DFT results

formula	symmetry	system	expt.	method	volume [Å³ per atom]
monoclinic AlGa₂ScO₆	Cm, #8	+1.5% biaxial strain in the (100) plane	-	GGA-PBE	11.0
hexagonal VNbTaN₃	P6̄, #174	-1.5% biaxial strain in the (0001) plane	-	GGA-PBE	10.6
rhombohedral ordered Cd₀.₅Zn₀.₅Se	R3m, #160	-	-	GGA-PBE	26.5
orthorhombic Bi₄O₄TeSe	Cmmm, #65	-	-	r²SCAN	19.6
layered CoLiO₂	-	-	volume 8.04 Å³/atom (298 K, diffraction)	GGA-PBE	8.2
MoCo3GeSi3	R3	-	-	LDA	11.8
orthorhombic ordered Ge₀.₅Si₀.₅O₂	Cmmm, #65	at 6 GPa	-	MACE-MPA-0 (machine-learned potential)	8.7
rock-salt ScBi	Fm-3m	+1% uniaxial strain along [111]	-	GGA-PBEsol	26.3
tetragonal ordered BaZr₀.₅Ti₀.₅O₃	P4mm, #99	started as Cm	-	PET-OMAD-S (machine-learned potential)	13.7
hexagonal GaBNP	P6̄m2, #187	+2.4% biaxial strain in the (0001) plane	-	PBE+D3(BJ)	15.6
orthorhombic Al₅Ag₂IrRu	Pmm2, #25	-	-	GGA-PBEsol	18.0
bcc Ti	-	-	volume 17.68 Å³/atom (298 K, diffraction)	SevenNet-l3i5 (machine-learned potential)	17.2